Calculated properties

Q: What does r2SCAN+rVV10 give for the Cd-Zn compound Cd<sub>2</sub>Zn in No. 164?
A: The volume is 19.1 Å³ per atom.

Task: estimate the LDA result for the Sc-Zr-W-Ru compound Sc<sub>2</sub>ZrWRu<sub>4</sub> in No. 166.
Answer: energy of formation -0.50 eV per atom

Task: estimate the r²SCAN result for a (100)-oriented Rh<sub>2</sub>Ir<sub>2</sub>Si<sub>3</sub>As surface in No. 14 (remark: on (100), O next to As, H to Rh).
Answer: barrier to splitting adsorbed H2O in r2SCAN 1.49 eV, barrier to splitting gaseous H2O in r2SCAN 1.19 eV, energy of H2O's fragments side by side in r2SCAN 0.12 eV and transition-state energy for splitting H2O in r2SCAN 1.19 eV

Task: estimate the r²SCAN result for a (211)-oriented surface of strontium oxide (Sr<sub>8</sub>O<sub>7</sub>) in No. 225.
Answer: surface energy 1.02 J/m²

Q: What does evGW0 from r2SCAN give for Ge<sub>3</sub>I<sub>4</sub>Br<sub>2</sub> in No. 12?
A: The least direct gap by evGW0 is 3.08 eV.

Task: estimate the r²SCAN result for the (02-21) surface of Ni4ZnGa6Ge2 in R-3m (no spin).
Answer: surface energy 0.88 J/m²

Q: What does r2SCAN+rVV10 give for Mg<sub>2</sub>Be<sub>6</sub>Te<sub>7</sub>Se in No. 115?
A: The net moment is 0.00 μB per atom.

Task: estimate the r²SCAN result for barium lutetium gallium selenide (Ba<sub>2</sub>LuGaSe<sub>5</sub>) in No. 36.
Answer: density 5.76 g/cm³, energy above competing phases 6 meV/atom and cohesive energy 4.55 eV/atom

Q: What does r²SCAN give for bismuth aluminum tungsten oxide (BiAlWO<sub>6</sub>) in No. 33?
A: The volume is 11.7 Å³ per atom.

Task: estimate the r²SCAN result for nickel rhodium aluminum oxide (NiRh<sub>3</sub>Al<sub>5</sub>O) in No. 119.
Answer: density 6.76 g/cm³, energy above competing phases 51 meV/atom, cohesive energy 5.53 eV/atom and states at Fermi level 0.20 per eV per atom

Q: What does r²SCAN give for RbAg<sub>7</sub>Al<sub>7</sub>MoF<sub>32</sub> in No. 1?
A: The volume is 12.4 Å³ per atom.

Task: estimate the the study of adsorption in HSE06 (starting from r2SCAN's structures) result for a (001)-oriented Sc<sub>2</sub>BC<sub>2</sub> surface in No. 139.
Answer: adsorption energy of H by HSE06 -0.12 eV

Q: What does r²SCAN give for epsilon-InSe in P-6m2?
A: The electronic permittivity by r2SCAN is 7.60.
As measured, InSe (phase not stated) has an electronic permittivity of 6.2 (in the basal plane).

Task: estimate the HSE result for rubidium potassium silicide (RbKSi<sub>2</sub>) in No. 142.
Answer: calculated least direct gap 1.95 eV

Task: estimate the HSE result for BiO2 in C2/c.
Answer: calculated least direct gap 2.34 eV, calculated band gap with spin-orbit coupling 2.21 eV and density 8.94 g/cm³
In the lab, it shows an optical gap of 2.0 eV (at an unstated temperature) and an optical gap of 2.0 eV (monoclinic, powder, UV-Vis diffuse reflectance).

Q: What does DD-RSH-CAM with spin-orbit coupling give for ZnGa<sub>2</sub>SnAs<sub>2</sub>P<sub>2</sub> in No. 5?
A: The calculated band gap is 1.36 eV.

Task: estimate the r²SCAN result for Na2Y2Cu(BO3)3 in Ima2.
Answer: volume 11.2 Å³ per atom

Task: estimate the r2SCAN+rVV10 result for indium tin selenide (In<sub>4</sub>SnSe<sub>4</sub>) in No. 82.
Answer: volume 30.9 Å³ per atom

Q: What does r²SCAN give for Pt<sub>2</sub>AsP<sub>3</sub> in No. 4?
A: The net moment is 0.00 μB per atom.

Task: estimate the r2SCAN+rVV10 result for Ag8Be4Sn2TaMoTe16 in P1.
Answer: energy of formation -0.11 eV per atom

Q: What does HSE06+D3 give for strontium gallium tin oxide (Sr<sub>19</sub>Ga<sub>2</sub>Sn<sub>19</sub>O<sub>40</sub>) in No. 5?
A: The energy of formation is -2.02 eV per atom.

Task: estimate the r²SCAN result for the (211) surface of Nb2B in I4/mcm.
Answer: surface energy 2.87 J/m²

Q: What does RPBE give for a (010)-oriented surface of thorium osmium silicide (ThOs<sub>2</sub>Si) in No. 63 (remark: on the Th side of (010), next to Th)?
A: The barrier to splitting gaseous N2 in RPBE is 0.05 eV.

Task: estimate the r²SCAN result for beta′-AuZn.
Answer: shear modulus 23 GPa and Young's modulus 64 GPa

Task: estimate the r²SCAN result for the Hf-Re-Os-Hg compound Hf<sub>3</sub>ReOsHg<sub>2</sub> in No. 63.
Answer: density 16.19 g/cm³, cohesive energy 5.45 eV/atom and states at Fermi level 0.481 per eV per atom

Q: What does r²SCAN give for a (100)-oriented surface of zinc tantalum nitride (ZnTa<sub>2</sub>N<sub>4</sub>) in No. 227 (remark: may be polar)?
A: The surface energy is 1.62 J/m².

Q: What does r²SCAN give for lithium magnesium zinc oxide (Li<sub>2</sub>Mg<sub>30</sub>Zn<sub>8</sub>O<sub>39</sub>) in No. 123?
A: The calculated band gap is 2.20 eV.

Task: estimate the r²SCAN result for a (10-14)-oriented surface of lithium chromium nitride (LiCr<sub>4</sub>N<sub>5</sub>) in No. 166.
Answer: surface energy 1.66 J/m²

Q: What does r²SCAN give for the Zr-Co-Al compound Zr<sub>3</sub>CoAl<sub>5</sub> in No. 164?
A: The energy of formation is -0.58 eV per atom.

Q: What does r2SCAN+rVV10 give for tantalum selenide (Ta<sub>3</sub>Se) in No. 130?
A: The energy of formation is -0.40 eV per atom.

Task: estimate the r²SCAN result for BiScO3 in Pnma.
Answer: bulk modulus 104 GPa

Task: estimate the r2SCAN+rVV10 result for a (111)-oriented surface of yttrium silicide (Y<sub>2</sub>Si<sub>3</sub>) in No. 38.
Answer: surface energy 1.16 J/m²